Calculated properties

## rhombohedral B2NP (R3m, rhombohedral), +2% equibiaxial strain in (0001)
DFT-PBE results
calculated E_gap: 0.60 eV

## cubic ordered Si0.375Ge0.625 (P-43m, cubic)
PBE0 results
calculated E_gap: 1.68 eV

## hexagonal CoMn (P-6m2, hexagonal), -3% [0001] uniaxial strain
TPSS results
calculated E_gap: 0.00 eV

## tetragonal ordered ZrGeSe0.5S0.5 (P4mm, tetragonal)
rSCAN results
calculated E_gap: 0.00 eV

## orthorhombic ZrAg2PbTe4 (Cmm2, orthorhombic)
DFT-HSE06 results
calculated E_gap: 1.52 eV

## tetragonal GaLaAs (I-4m2, tetragonal), -2% equibiaxial strain in (100)
PBE+D3(BJ) results
calculated E_gap: 0.00 eV

## monoclinic HfO2, at a pressure of 9 GPa
WC results
calculated E_gap: 4.41 eV
experiment: HfO2 (monoclinic, P21/c) at ambient pressure: band gap 5.8 eV

## trigonal CdH2O2 (P-3m1, trigonal), +3% [11-20] uniaxial strain
DFT (LDA) results
calculated E_gap: 1.47 eV
experiment: CdH2O2 (P-3m1): band gap 4.45 eV (nanostructure, 40 nm, optical absorption)

## orthorhombic ordered W0.5Mo0.5N (Imm2, orthorhombic), +0.5% [010] uniaxial strain
DFT-PBEsol results
calculated E_gap: 0.00 eV

## WC-type NbN (P-6m2, hexagonal), -0.8% equibiaxial strain in (10-10)
DFT-PBE results
calculated E_gap: 0.00 eV
experiment: unstrained NbN (δ, cubic, Fm-3m): band gap 0 eV (a metal, no gap)

## trigonal CuTi (P3m1, trigonal)
DFT-r2SCAN results
calculated E_gap: 0.00 eV

## Hf2N2O (P2/c)
HSE06@PBE results
calculated E_gap: 3.30 eV

## cubic WO3 (Pm-3m, cubic), (001)-plane biaxial strain: +1.5%, cell clamped out of plane
GW (G0W0 from PBEsol) results
calculated E_gap: 0.94 eV
experiment: unstrained WO3 (P21/c): band gap 2.8 eV (approximate)

## CrTaO4 (Cmmm), -1% biaxial strain in the (001) plane
DFT-HSE06 results
remark: doubtful: the step to a band edge, which was taken from another method's bands, may not hold here
calculated E_gap: 2.30 eV
experiment: unstrained CrTaO4 (alloy, P42/mnm): band gap 2.82 eV (UV-vis diffuse reflectance)

## trigonal Zn3SnO4 (P3m1, trigonal)
PBE+D3 results
calculated E_gap: 0.00 eV

## Pd4Pt2Si3 (Amm2), on the lattice of Pd4Ni2Si3
DFT-PBEsol results
calculated E_gap: 0.00 eV